According to DFT-LDA, trigonal chromium molybdenum nitride CrMoN$_{2}$ (space group P$\bar{3}$m1) (+2.4% isotropic strain within the (0001) plane) (remark: doubtful) has an electronic DOS in a window of about ±0.2 eV centered on the Fermi energy of 0.670 states/eV per atom, a mean Fermi velocity ⟨v$_{F}$⟩ of 4.255 10⁵ m/s, a strain-induced change in total energy of 22.42 meV/atom and a mean in-plane stress (negative in compression) of 16.26 GPa.

At the PBEsol+SOC level, trigonal NbMoSeSTe$_{2}$ (space group P3m1) shows a theoretical bandgap of 0.00 eV.

At the SevenNet-l3i5 (machine-learned potential) level, monoclinic PdNiZnAg intermetallic (space group Cm) shows a G$_{VRH}$ of 36.98 GPa, an E$_{Hill}$ of 101.2 GPa, a ν (Hill average) of 0.369, a longitudinal wave speed c$_{L}$ in a polycrystal of 4.309 km/s, a polycrystalline shear wave velocity of 1.965 km/s and a θ$_{D}$ from the mean sound velocity of 269.4 K.

At the Stillinger-Weber (force field) level, 10H-ZnS (space group P63mc) (-0.8% biaxial strain in the (10-10) plane) shows a volume of 19.6 Å³/atom. Measurements on unstrained ZnS (10-layer polytype, P63mc) find a volume of 19.76 Å³/atom (diffraction).

According to r²SCAN+rVV10, rock-salt LaS (space group Fm$\bar{3}$m) has an electronic DOS in a window of about ±0.2 eV centered on the Fermi energy of 0.537 states/eV per atom and a mean Fermi velocity ⟨v$_{F}$⟩ of 7.452 10⁵ m/s.

According to MACE-MPA-0 (machine-learned potential), rhombohedral strontium lead fluoride SrPbF$_{4}$ (space group R$\bar{3}$m) (-1% isotropic strain within the (0001) plane) has a strain-induced change in total energy of 1.097 meV/atom and a mean in-plane stress (negative in compression) of -1.018 GPa.

According to GGA-PBE, cubic nickel silicide NiSi (space group F$\bar{4}$3m) (at p = 12 GPa) has a volume of 15.7 Å³/atom. As measured, NiSi (Pnma) at ambient pressure has a volume of 12.10 Å³/atom (diffraction).

At the r²SCAN level, rhombohedral yttrium aluminum nitride YAlN$_{2}$ (space group R$\bar{3}$m) shows a hole effective mass (harmonic mean over directions) of 0.465 m₀.

At the PBE+U level, Li2NiMn3O8 (space group R-3m) shows a ΔE$_{f}$ of -1.95 eV atom⁻¹.

At the HSE level, monoclinic titanium ruthenium oxide TiRuO$_{4}$ (space group P2$_{1}$/c) shows a largest atomic spin magnetic moment of 1.211 μB.

At the GGA-PBE level, hexagonal ordered Mg$_{0.5}$Zn$_{0.5}$ (space group P6$_{3}$/mmc) (+1.2% [0001] uniaxial strain) shows an electronic DOS in a window of about ±0.4 eV centered on the Fermi energy of 0.337 states/eV per atom and a σ (uniaxial, tension positive) of 0.459 GPa.

According to r²SCAN, orthorhombic Pt$_{3}$Zn$_{3}$Sn$_{2}$ intermetallic (space group Pmm2) has a volume of 16.7 Å³/atom.

At the GGA-PBEsol level, cubic ScCd$_{2}$ intermetallic (space group Fd$\bar{3}$m) shows a volume of 21.2 Å³/atom.

According to GGA-PBEsol, Ba3HfTi2O9 (space group P4/mmm) (at 15 GPa) has a volume of 12.2 Å³/atom.

At the PET-OMat-S (machine-learned potential) level, monoclinic ordered W$_{0.375}$Mo$_{0.625}$N (space group Pm) shows a volume of 10.1 Å³/atom.

At the GGA-PBEsol level, tetragonal CsGeBrI$_{2}$ (space group P4/mmm) (in the CsGeClI$_{2}$ lattice) shows a bulk elastic modulus of 28 GPa.